Simulation summary

AuCu<sub>9</sub>In<sub>2</sub> in Cmmm, at 6 GPa | DFT-r2SCAN | unit-cell edge length a: 5.245 Å | cell length b: 15.89 Å | unit-cell parameter c: 3.770 Å | crystallographic density D<sub>x</sub>: 10.55 g/cm3 | average nearest-neighbor distance ⟨d<sub>NN</sub>⟩: 2.611 Å | average nearest-neighbor distance at the 12-coordinate Cu site: 2.646 Å
Ga<sub>7</sub>PAs<sub>6</sub> in R3m, -3.6% biaxial strain in the (0001) plane | DFT-PBE | unit-cell edge length a: 3.895 Å | unit-cell parameter c: 70.37 Å | crystallographic density D<sub>x</sub>: 5.220 g/cm3 | average nearest-neighbor distance ⟨d<sub>NN</sub>⟩: 2.414 Å | shortest Ga–neighbor distance in the first coordination shell: 2.382 Å | longest Ga–neighbour distance in the first coordination sphere: 2.483 Å
Al<sub>3</sub>NPAs in P3m1 | DFT-PBE | unit-cell edge length a: 3.686 Å | unit-cell parameter c: 9.170 Å | crystallographic density D<sub>x</sub>: 3.091 g/cm3 | average nearest-neighbor distance ⟨d<sub>NN</sub>⟩: 2.162 Å | shortest Al–neighbor distance in the first coordination shell: 1.896 Å | longest Al–neighbour distance in the first coordination sphere: 2.456 Å
trigonal Se in P3221, -0.8% uniaxial strain along [11-20] | PBE+D3(BJ) | unit-cell edge length a: 4.058 Å | unit-cell parameter c: 5.144 Å | crystallographic density D<sub>x</sub>: 5.391 g/cm3 | average nearest-neighbor distance ⟨d<sub>NN</sub>⟩: 2.445 Å | shortest Se–neighbor distance in the first coordination shell: 2.445 Å | longest Se–neighbour distance in the first coordination sphere: 2.447 Å [measured: unstrained Se (metallic, P3121): density = 4.79 g/cm³ (298 K); unstrained Se (trigonal (A8), P3121): a = 4.364, c = 4.959 Å]
HfTa<sub>2</sub>W<sub>2</sub>C<sub>5</sub> in Imm2, +2.4% uniaxial strain along [010] | DFT-r2SCAN | unit-cell edge length a: 3.133 Å | cell length b: 4.566 Å | unit-cell parameter c: 15.68 Å | crystallographic density D<sub>x</sub>: 14.34 g/cm3 | average nearest-neighbor distance ⟨d<sub>NN</sub>⟩: 2.202 Å | shortest W–neighbor distance in the first coordination shell: 2.183 Å
Ga<sub>6</sub>AlP<sub>3</sub>As<sub>4</sub> in R3m, -1% biaxial strain in the (0001) plane | DFT-PBEsol | unit-cell edge length a: 3.897 Å | unit-cell parameter c: 67.86 Å | crystallographic density D<sub>x</sub>: 4.678 g/cm3 | average nearest-neighbor distance ⟨d<sub>NN</sub>⟩: 2.386 Å | shortest Ga–neighbor distance in the first coordination shell: 2.352 Å | longest Ga–neighbour distance in the first coordination sphere: 2.447 Å
8H-ZnS in P63mc, -2% biaxial strain in the (0001) plane | DFT-PBEsol | unit-cell edge length a: 3.712 Å | unit-cell parameter c: 25.10 Å | crystallographic density D<sub>x</sub>: 4.322 g/cm3 | average nearest-neighbor distance ⟨d<sub>NN</sub>⟩: 2.297 Å | shortest S–neighbor distance in the first coordination shell: 2.296 Å | longest S–neighbour distance in the first coordination sphere: 2.314 Å [measured: unstrained ZnS (8H, P63mc): a = 3.82, c = 24.96 Å; unstrained ZnS (wurtzite, P63mc): density = 4.1 g/cm³ (synthetic)]
monoclinic Pd2TeSeS2 in Pc, monoclinic, uniaxial [001] strain of +2.4% | DFT-r2SCAN | unit-cell edge length a: 5.696 Å | cell length b: 5.842 Å | crystallographic density D<sub>x</sub>: 5.673 g/cm3 | average nearest-neighbor distance ⟨d<sub>NN</sub>⟩: 2.336 Å | shortest S–neighbor distance in the first coordination shell: 2.263 Å | longest S–neighbour distance in the first coordination sphere: 2.428 Å
W<sub>2</sub>AlN<sub>3</sub> in Immm | DFT-PBEsol | unit-cell edge length a: 2.830 Å | cell length b: 4.149 Å | unit-cell parameter c: 9.634 Å | crystallographic density D<sub>x</sub>: 12.82 g/cm3 | average nearest-neighbor distance ⟨d<sub>NN</sub>⟩: 2.029 Å | shortest W–neighbor distance in the first coordination shell: 2.117 Å
Zr<sub>3</sub>Si<sub>2</sub>O<sub>10</sub> in I4/mmm, at 1.5 GPa | DFT-PBE | unit-cell edge length a: 3.476 Å | unit-cell parameter c: 24.85 Å | crystallographic density D<sub>x</sub>: 5.420 g/cm3 | average nearest-neighbor distance ⟨d<sub>NN</sub>⟩: 2.110 Å | average nearest-neighbor distance at the 8-coordinate Si site: 2.080 Å
CoNi3Si4 in Pm, at 8 GPa | DFT-PBE | unit-cell edge length a: 5.224 Å | cell length b: 3.118 Å | unit-cell parameter c: 5.693 Å | crystallographic density D<sub>x</sub>: 6.221 g/cm3 | average nearest-neighbor distance ⟨d<sub>NN</sub>⟩: 2.259 Å
RhCo4Ag in P-6 | DFT-PBE | unit-cell edge length a: 4.590 Å | unit-cell parameter c: 4.187 Å | crystallographic density D<sub>x</sub>: 9.706 g/cm3 | average nearest-neighbor distance ⟨d<sub>NN</sub>⟩: 2.544 Å | shortest Rh–neighbor distance in the first coordination shell: 2.575 Å | longest Rh–neighbour distance in the first coordination sphere: 2.650 Å
Mg<sub>3</sub>Zn<sub>5</sub>SSe<sub>7</sub> in Pm, -3% biaxial strain in the (010) plane | DFT-PBE | unit-cell edge length a: 7.958 Å | cell length b: 4.203 Å | unit-cell parameter c: 11.92 Å | crystallographic density D<sub>x</sub>: 4.349 g/cm3 | average nearest-neighbor distance ⟨d<sub>NN</sub>⟩: 2.438 Å | shortest Se–neighbor distance in the first coordination shell: 2.436 Å
tetragonal europium orthovanadate in I4<sub>1</sub>/amd | DFT-PBEsol | unit-cell edge length a: 7.237 Å | unit-cell parameter c: 6.331 Å | crystallographic density D<sub>x</sub>: 5.347 g/cm3 | average nearest-neighbor distance ⟨d<sub>NN</sub>⟩: 1.818 Å [measured: a = 7.236, c = 6.366 Å (powder XRD at ambient conditions)]
TiTaNbN3 in P3m1 | DFT-PBEsol | unit-cell edge length a: 3.037 Å | unit-cell parameter c: 7.585 Å | crystallographic density D<sub>x</sub>: 9.970 g/cm3 | average nearest-neighbor distance ⟨d<sub>NN</sub>⟩: 2.144 Å | shortest Ta–neighbor distance in the first coordination shell: 2.168 Å | longest Ta–neighbour distance in the first coordination sphere: 2.172 Å
MnFePd<sub>3</sub>Ni<sub>3</sub> in Amm2 | DFT-PBEsol | unit-cell edge length a: 3.682 Å | cell length b: 7.444 Å | unit-cell parameter c: 7.313 Å | crystallographic density D<sub>x</sub>: 10.04 g/cm3 | average nearest-neighbor distance ⟨d<sub>NN</sub>⟩: 2.549 Å
CaLaAlO<sub>4</sub> in I4mm, +2% biaxial strain in the (110) plane | DFT-PBE | unit-cell edge length a: 3.749 Å | unit-cell parameter c: 12.62 Å | crystallographic density D<sub>x</sub>: 5.058 g/cm3 | average nearest-neighbor distance ⟨d<sub>NN</sub>⟩: 2.096 Å | shortest O–neighbor distance in the first coordination shell: 1.884 Å | longest O–neighbour distance in the first coordination sphere: 2.359 Å
niobium pentoxide in P2<sub>1</sub>/m, -2.4% uniaxial strain along [100] | PBE+D3(BJ) | unit-cell edge length a: 6.526 Å | cell length b: 3.822 Å | unit-cell parameter c: 7.113 Å | crystallographic density D<sub>x</sub>: 4.976 g/cm3 | average nearest-neighbor distance ⟨d<sub>NN</sub>⟩: 1.843 Å | shortest O–neighbor distance in the first coordination shell: 1.716 Å [measured: unstrained Nb2O5 (phase not stated): density = 4.55 g/cm³]
CuBiO<sub>2</sub> in Immm | DFT-r2SCAN | unit-cell edge length a: 3.992 Å | cell length b: 5.920 Å | unit-cell parameter c: 11.19 Å | crystallographic density D<sub>x</sub>: 7.649 g/cm3 | average nearest-neighbor distance ⟨d<sub>NN</sub>⟩: 1.916 Å | shortest O–neighbor distance in the first coordination shell: 1.824 Å
Sc6CdB2Sb in P4/mmm, +3.6% uniaxial strain along [001] | DFT-PBEsol | unit-cell edge length a: 4.577 Å | unit-cell parameter c: 9.620 Å | crystallographic density D<sub>x</sub>: 4.330 g/cm3 | average nearest-neighbor distance ⟨d<sub>NN</sub>⟩: 2.502 Å | shortest Cd–neighbor distance in the first coordination shell: 3.237 Å | longest Cd–neighbour distance in the first coordination sphere: 3.314 Å
PbPdS2 in Imma | DFT-r2SCAN | unit-cell edge length a: 6.484 Å | cell length b: 11.60 Å | unit-cell parameter c: 4.765 Å | crystallographic density D<sub>x</sub>: 7.004 g/cm3 | average nearest-neighbor distance ⟨d<sub>NN</sub>⟩: 2.463 Å | shortest Pd–neighbor distance in the first coordination shell: 2.341 Å
Pb<sub>3</sub>ZrTi<sub>2</sub>O<sub>9</sub> in Cm | DFT-PBEsol | unit-cell edge length a: 10.07 Å | cell length b: 5.612 Å | unit-cell parameter c: 6.969 Å | crystallographic density D<sub>x</sub>: 8.038 g/cm3 | average nearest-neighbor distance ⟨d<sub>NN</sub>⟩: 2.015 Å | conventional unit cell angle β: 92.17 degrees
TaRuN<sub>2</sub> in P3m1, at 10 GPa | DFT-r2SCAN | unit-cell edge length a: 2.924 Å | unit-cell parameter c: 11.12 Å | crystallographic density D<sub>x</sub>: 12.51 g/cm3 | average nearest-neighbor distance ⟨d<sub>NN</sub>⟩: 2.099 Å | average nearest-neighbor distance at the 6-coordinate Ta site: 2.154 Å
Hf<sub>2</sub>Mo<sub>2</sub>CN<sub>3</sub> in P-6m2, -3% uniaxial strain along [11-20] | DFT-PBEsol | unit-cell edge length a: 2.966 Å | unit-cell parameter c: 11.45 Å | crystallographic density D<sub>x</sub>: 11.70 g/cm3 | average nearest-neighbor distance ⟨d<sub>NN</sub>⟩: 2.208 Å | shortest Hf–neighbor distance in the first coordination shell: 2.238 Å | longest Hf–neighbour distance in the first coordination sphere: 2.248 Å
InAlS3 in R3c | DFT-PBEsol | unit-cell edge length a: 6.297 Å | unit-cell parameter c: 16.81 Å | crystallographic density D<sub>x</sub>: 4.106 g/cm3 | average nearest-neighbor distance ⟨d<sub>NN</sub>⟩: 2.421 Å | shortest S–neighbor distance in the first coordination shell: 2.395 Å | longest S–neighbour distance in the first coordination sphere: 2.683 Å
Sn3GeO4 in P21, -3% biaxial strain in the (010) plane | rev-vdW-DF2 | unit-cell edge length a: 3.748 Å | cell length b: 11.83 Å | unit-cell parameter c: 6.218 Å | crystallographic density D<sub>x</sub>: 5.935 g/cm3 | average nearest-neighbor distance ⟨d<sub>NN</sub>⟩: 2.040 Å | shortest Ge–neighbor distance in the first coordination shell: 1.926 Å
Ni<sub>4</sub>Ta<sub>2</sub>O<sub>9</sub> in P-3c1 | PBE+U | unit-cell edge length a: 5.151 Å | unit-cell parameter c: 14.20 Å
scandium monogermanide in Cmcm | DFT-PBEsol | unit-cell edge length a: 3.970 Å | cell length b: 10.01 Å | unit-cell parameter c: 3.742 Å | crystallographic density D<sub>x</sub>: 5.253 g/cm3 | average nearest-neighbor distance ⟨d<sub>NN</sub>⟩: 2.667 Å | shortest Sc–neighbor distance in the first coordination shell: 2.737 Å [measured: a = 4.007, b = 10.06, c = 3.762 Å (powder, diffraction, on the paper's own axes)]
titanium dioxide in P3<sub>2</sub>21, +1.2% biaxial strain in the (11-20) plane | DFT-PBEsol | unit-cell edge length a: 5.742 Å | unit-cell parameter c: 6.349 Å | crystallographic density D<sub>x</sub>: 2.226 g/cm3 | average nearest-neighbor distance ⟨d<sub>NN</sub>⟩: 1.811 Å | shortest Ti–neighbor distance in the first coordination shell: 1.808 Å | longest Ti–neighbour distance in the first coordination sphere: 1.814 Å [measured: unstrained TiO2 (rutile, P42/mnm): density = 4.2 g/cm³]
delta-Pd<sub>2</sub>Al<sub>3</sub> | DFT-PBEsol | unit-cell edge length a: 4.200 Å | unit-cell parameter c: 5.164 Å | crystallographic density D<sub>x</sub>: 6.183 g/cm3 | average nearest-neighbor distance ⟨d<sub>NN</sub>⟩: 2.532 Å [measured: a = 4.227, c = 5.167 Å (δ), density = 6.132 g/cm³ (X-ray)]
α-alane (aluminum hydride), -1.6% biaxial strain in the (0001) plane | DFT-PBE (remark: doubtful) | unit-cell edge length a: 4.419 Å [measured: unstrained AlH3 (α, R-3c): a = 4.449, c = 11.804 Å]
In2GaAs3 in P3m1 | DFT-PBE | unit-cell edge length a: 4.276 Å | unit-cell parameter c: 10.49 Å | crystallographic density D<sub>x</sub>: 5.237 g/cm3 | average nearest-neighbor distance ⟨d<sub>NN</sub>⟩: 2.583 Å